First-principles data

Q: What does HSEsol give for copper lead fluoride (CuPbF6) (space group No. 2) ([001], [100] shear strain component = +0.75%)?
A: The calculated bandgap is 1.7 eV.

Q: What does optB86b-vdW give for GeVCSn (space group No. 25)?
A: The electronic density of states near the Fermi level (within about 0.2 eV) is 0.643 states/eV per atom and the average band velocity magnitude at E_F is 3.652 10⁵ m/s.

Q: What does HSE06@PBE give for indium gallium aluminum nitride (InGa4AlN6) (space group No. 8)?
A: The calculated bandgap is 2.7 eV.

Q: What does MACE-MPA-0 (machine-learned potential) give for SnGe (space group P63mc)?
A: The energy relative to the R3m phase is -61.81 meV/atom.

Q: What does DFT-PBE give for elpasolite Cs2LiYCl6 (remark: without LO-TO splitting)?
A: The highest Γ-point phonon frequency is 267 cm⁻¹.

Task: estimate the PET-OMat-S (machine-learned potential) result for GaB2N2P (space group No. 156) (under an applied pressure of 5 GPa) (remark: without LO-TO splitting).
Answer: highest Γ-point phonon frequency 1099 cm⁻¹

Task: estimate the DFT-PBE result for hafnium cobalt nickel silicide (Hf3CoNiSi3) (space group No. 38) ((001) biaxial strain, ε = -0.8%).
Answer: longest Hf bond length in the first coordination shell 3.383 Å and (001) out-of-plane strain 0.762 %

Q: What does DFT-PBE give for orthorhombic tridymite (SiO2) (space group No. 20) ((100) biaxial strain, ε = +3%)?
A: The a-axis lattice constant is 5.143 Å, the lattice parameter b is 9.191 Å, the unit-cell parameter c is 8.637 Å, the ρ is 1.955 g/cm^3, the average nearest-neighbour interatomic distance is 1.623 Å and the shortest Si–neighbor distance in the first coordination shell is 1.622 Å.
Experiment gives SiO2 (C2221) a = 5.034, b = 8.755, c = 8.212 Å (diffraction, on the paper's own axes). Experiment gives unstrained SiO2 (α-tridymite, C2221) a density of 2.26 g/cm³ (natural mineral).